Computed values

monoclinic Zr$_8$C$_2$N$_3$ [C2/m, No. 12] / r2SCAN / phonon-limited resistivity at 300 K 65.0 μΩ cm
body-centered cubic vanadium / PBEsol / phonon-limited resistivity at 300 K 22.1 μΩ cm; vs measured: resistivity = 20 μΩ cm (bcc, 300 K)
orthorhombic Sc$_4$Se$_3$S [Cmmm, No. 65] / r2SCAN / phonon-limited resistivity at 300 K 57.9 μΩ cm
NiAs-type ScTe [P63/mmc] / PBEsol / phonon-limited resistivity at 300 K 45.4 μΩ cm
TiNbGa [P63/mmc] / r2SCAN / phonon-limited resistivity at 300 K 26.9 μΩ cm
Ho2Cu4GaSi3 [P4mm] / PBEsol / phonon-limited resistivity at 300 K 10.7 μΩ cm
orthorhombic Ti$_3$GaN [Cmcm, No. 63] / r2SCAN / phonon-limited resistivity at 300 K 30.1 μΩ cm
AlTi$_3$N$_2$ MAX phase / r2SCAN / phonon-limited resistivity at 300 K 64.9 μΩ cm
hexagonal BaSn$_2$ [P6$_3$/mmc, No. 194] / r2SCAN / phonon-limited resistivity at 300 K 54.9 μΩ cm
rhombohedral Nb$_3$Mo$_3$Al$_2$ [R32, No. 155] / r2SCAN / phonon-limited resistivity at 300 K 118.2 μΩ cm
orthorhombic YTaN$_2$ [Pnma, No. 62] / r2SCAN / phonon-limited resistivity at 300 K 66.2 μΩ cm
Y5SnTe4 [I4/m] / r2SCAN / phonon-limited resistivity at 300 K 32.5 μΩ cm
hexagonal Ti$_2$Ge [P-62m, No. 189] / r2SCAN / phonon-limited resistivity at 300 K 36.0 μΩ cm
AuCu3-type YIn3 [Pm-3m] / PBEsol / phonon-limited resistivity at 300 K 12.7 μΩ cm; vs measured: resistivity = 8 μΩ cm (single crystal, 295 K, four-wire resistance)
beta1-trinickel silicide / PBEsol / phonon-limited resistivity at 300 K 35.7 μΩ cm; vs measured: resistivity = 90 μΩ cm (295 K, upper end of the range 80–90 quoted in a review's table)
hexagonal Ti$_3$GeN$_2$ [P6$_3$/mmc, No. 194] / PBEsol / phonon-limited resistivity at 300 K 36.2 μΩ cm
NdAg₈Zn₄ [I4/mmm] / r2SCAN / phonon-limited resistivity at 300 K 15.3 μΩ cm
hexagonal Ti$_2$Pd$_3$Pt$_3$ [P6$_3$/mmc, No. 194] / r2SCAN / phonon-limited resistivity at 300 K 23.2 μΩ cm
AcIr2Sn2 [P4/nmm] / r2SCAN / phonon-limited resistivity at 300 K 44.6 μΩ cm
rhombohedral Ta$_4$C$_3$ [R3m, No. 160] / r2SCAN / phonon-limited resistivity at 300 K 64.3 μΩ cm; vs measured: TaC0.75 (alloy, γ, Fm-3m): resistivity = 110.8 μΩ cm
orthorhombic NdGeSi [Imma, No. 74] / r2SCAN / phonon-limited resistivity at 300 K 26.5 μΩ cm
rhombohedral Zr$_4$CN$_3$ [R-3m, No. 166] / r2SCAN / phonon-limited resistivity at 300 K 16.9 μΩ cm
hexagonal NaCaIn$_4$ [P-6m2, No. 187] / r2SCAN / phonon-limited resistivity at 300 K 28.6 μΩ cm
Ca2Pd2In [C2/c] / PBEsol / phonon-limited resistivity at 300 K 20.3 μΩ cm
Tm3Ru [Pnma] / r2SCAN / phonon-limited resistivity at 300 K 110.4 μΩ cm
monoclinic ScHf$_5$N$_5$ [C2/m, No. 12] / r2SCAN / phonon-limited resistivity at 300 K 34.5 μΩ cm
monoclinic Zr$_6$C$_5$ [C2/m, No. 12] / r2SCAN / phonon-limited resistivity at 300 K 20.4 μΩ cm
SrCd [Pm-3m] / r2SCAN / phonon-limited resistivity at 300 K 19.8 μΩ cm
hexagonal Ti$_2$GeN [P6$_3$/mmc, No. 194] / r2SCAN / phonon-limited resistivity at 300 K 19.4 μΩ cm
LiPd6Al [P4/mmm] / r2SCAN / phonon-limited resistivity at 300 K 16.3 μΩ cm
orthorhombic Ca$_2$YO$_3$ [Immm, No. 71] / PBEsol / phonon-limited resistivity at 300 K 18.6 μΩ cm
tetragonal AcIr$_2$Ge$_2$ [P4/nmm, No. 129] / r2SCAN / phonon-limited resistivity at 300 K 50.5 μΩ cm